[DFT (LDA)] In₂GaP₃ (Imm2, #44), (100) surface plane, d_slab = 6.0 Å: average nearest-neighbor distance = 2.393 Å, separation of the film's two opposite outermost atomic planes = 4.517 Å, minimum nearest-neighbour distance = 2.297 Å
[DFT-HSE06] TiGeO4 (P-421m), neutral O interstitial, 24-atom cell: theoretical max. energy gap near E_F = 3.749 eV, theoretical E_gap (HOMO-LUMO) = 3.749 eV
[WC] BaAgAs (P6₃/mmc, #194), (11-20) surface plane, d_slab = 4.6 Å: surface energy γ = 0.86 J m⁻²
[PBE+D3(BJ)] TiSSe (P3m1, #156), 2D sheet, number of layers: 2 (remark: doubtful): work function = 5.53 eV
[vdW-DF2] ordered In₀.₅Ga₀.₅AlO₃ (Cm, #8), neutral vacancy on the oxygen sublattice (V_{O}) (next to 2 Al, 1 Ga and 1 In), pure-element reservoirs, 30-atom supercell (remark: doubtful: it includes the strain energy of another functional's geometry): E_f = 4.18 eV
[DFT-PBEsol] MgHgZnTe₃ (Imm2, #44), (100) surface plane, d_slab = 6.7 Å: surface energy γ = 0.30 J m⁻²
[DFT-r2SCAN] Mg3ZnS3O (Amm2), neutral Zn vacancy, 32-atom cell: theoretical max. energy gap near E_F = 2.445 eV, theoretical E_gap (HOMO-LUMO) = 0.000 eV
[DFT-PBEsol] 2H-LiNbS₂, (11-20) surface plane, d_slab = 8.3 Å: ionization potential = 4.09 eV
[vdW-DF-cx] ordered Ge₀.₇₅Si₀.₂₅ (P-6m2, #187), neutral vacancy on the germanium sublattice (V_{Ge}) (next to 1 Ge and 3 Si), silicon-rich, 32 atoms/cell (remark: doubtful: it includes the strain energy of another functional's geometry): E_f = 2.84 eV
[DFT-PBE] WGeSi (Amm2, #38), tin-for-germanium substitution (Sn_{Ge}) (next to 1 Ge, 4 Si and 5 W), 12.5% Sn doping: density of states within about 0.4 eV of the Fermi energy = 0.210 states/eV per atom
[DFT-PBEsol] ordered Mg₀.₂Zn₀.₈S₀.₂Se₀.₈ (R3m, #160), (11-20) surface plane, d_slab = 6.0 Å: theoretical electronic band gap = 2.16 eV
[DFT-PBEsol] NbP₂ (C2/m, #12), (100) surface plane, d_slab = 11.6 Å: surface energy γ = 2.43 J m⁻²
[DFT-PBEsol] AlB2-type ScB₂, (11-20) surface plane, d_slab = 4.7 Å: work function = 4.05 eV [experiment: work function = 5 eV (single crystal, (11-20) face, synchrotron X-ray photoemission)]
[DFT-PBEsol] altaite (PbTe), (001) surface plane, d_slab = 9.7 Å: average nearest-neighbor distance = 3.124 Å, separation of the film's two opposite outermost atomic planes = 6.348 Å, minimum nearest-neighbour distance = 3.073 Å
[AM05] CsI, (110) film, about 11 Å thick, with Tl for the outermost Cs: ionization potential = 5.56 eV
[PBEsol+SOC] ScAu2, (001) film, about 13 Å thick, with Ag for the outermost Au: theoretical electronic band gap = 0.00 eV